[r²SCAN] cubic Ba8Sr8Ca7SnMo8O48 (F-43m) (remark: the magnetic order is undecided): maximum atomic magnetic moment μ_max = 0.15 μB, μ_0M_s = 0.02 T, magnitude of the spin polarisation P at the Fermi energy = 78 %
[r2SCAN+rVV10] orthorhombic Ba6AgIn3 (Amm2): crystallographic density D_x = 4.99 g/cm^3, formation energy with respect to competing phases = 62 meV per atom, atomisation energy per atom = 2.82 eV per atom, density of states at the Fermi energy = 0.70 per eV per atom
[r2SCAN+rVV10] MoPd4 (R-3m): crystallographic density D_x = 11.72 g/cm^3, formation energy with respect to competing phases = 72 meV per atom, atomisation energy per atom = 4.78 eV per atom, density of states at the Fermi energy = 1.17 per eV per atom
[r²SCAN] tetragonal MgRuO4 (I4_1md): bulk modulus K = 168 GPa
[r2SCAN+rVV10] orthorhombic Na2Zn2Si2O7 (Ama2): atomic volume = 12.1 Å³/atom
[r2SCAN+rVV10] tetragonal Y5Ag2Bi (I4/mcm): bulk modulus K = 62 GPa
[r2SCAN+rVV10] triclinic (NO2)8Au(AsF6)7F6 (P-1): ΔH_f = -1.60 eV per atom
[r²SCAN] tetragonal LaB5C (P4mm): ΔH_f = -0.36 eV per atom
[GGA-PBEsol] monoclinic V3Sb4 (C2/m): G = 61 GPa, Young's modulus = 153 GPa
[HSE] hexagonal PmCl3 (promethium(III) chloride) (P6_3/mmc) (remark: 4f levels left out): computed band-gap energy = 4.41 eV
[r²SCAN] orthorhombic Fe5Ga3Si2 (Cmcm): energy cost of the most favourable interchange of two atoms of different species = 0.26 eV
[r2SCAN+rVV10] triclinic CuGa11Se30 (P1): atomic volume = 25.1 Å³/atom
[r2SCAN0] rhombohedral Mg15MnSi8O32 (R-3m): computed band-gap energy = 6.16 eV
[r²SCAN] monoclinic Ti6C2N (C2/m): ΔH_f = -0.97 eV per atom
[r2SCAN+rVV10] wurtz-stannite Ag2CdSiS4: crystallographic density D_x = 4.60 g/cm^3, formation energy with respect to competing phases = -8 meV per atom, atomisation energy per atom = 3.65 eV per atom
[HSEsol] trigonal MgMnTe2 (P-3m1): ΔH_f = -0.84 eV per atom
[r²SCAN] rhombohedral Y2Ni3Zn (R-3m): net spin moment = 0.00 μB/atom
[HSE] Y7CuI12 (R-3): computed band-gap energy = 0.00 eV
[r²SCAN] rhombohedral La2Co7: atomic volume = 15.4 Å³/atom
[r2SCANh] monoclinic FeO (iron(II) oxide) (C2/c): ΔH_f = -1.46 eV per atom [lab value: FeO (wüstite, Fm-3m): formation enthalpy = -272 kJ/mol (298.15 K, actual composition about Fe0.95O)]
[MS2] tetragonal Sc2NiAl8 (P4/mmm): ΔH_f = -0.46 eV per atom
[r2SCAN+rVV10, against HSE06's band edges] SnPOF7 (Pbca), Sb on Sn's site: defect donor level below the conduction band edge = 2.82 eV, acceptor ionization energy ΔE_A from the valence band edge = 4.21 eV, ionization energy of the deepest defect level, measured from the nearer band edge = 2.82 eV, peak emission energy E_em of the defect = 2.01 eV, classical carrier capture barrier ΔE_b = 0.47 eV
[r²SCAN] tetragonal TiCoPt2 (P4/mmm): G = 126 GPa, Young's modulus = 319 GPa
[r2SCAN+rVV10] monoclinic HgSnS (P2_1/m): crystallographic density D_x = 7.11 g/cm^3, formation energy with respect to competing phases = 92 meV per atom, atomisation energy per atom = 2.68 eV per atom, density of states at the Fermi energy = 0.04 per eV per atom
[r2SCAN+rVV10] wurtz-stannite Li2CdGeS4: ΔH_f = -1.00 eV per atom
[r²SCAN] orthorhombic CdInAlO4(1 1 0) slab (Cmcm): E_surf = 1.15 J/m²
[r²SCAN] cubic Sc6Mg2N (Fm-3m): bulk modulus K = 65 GPa
[r²SCAN] CaO2 (Pa-3): ΔH_f = -2.09 eV per atom [lab value: CaO2 (CaC2 type, I4/mmm): formation enthalpy = -157.5 kcal/mol, or -2.277 eV/atom (298 K)]
[derived from HSE06, and from the study of doping limits (r2SCAN+rVV10, against HSE06's band edges)] rhombohedral CuAlP2S6 (R3): separation of the n-type and p-type Fermi-level pinning energies = 0.23 eV
[r²SCAN] tetragonal LuThRh8B8 (P-4m2): ΔH_f = -0.62 eV per atom
[G₀W₀@r2SCAN] Mg2SnO4 (Imma): bandgap calculated with G0W0 = 4.29 eV
[HSE] DyCrO3 (Pnma) (remark: 4f levels left out): computed band-gap energy = 4.42 eV [lab value: optical gap = 3.28 eV (from a Tauc plot for a direct gap, at an unstated temperature, by diffuse reflectance, on a powder)]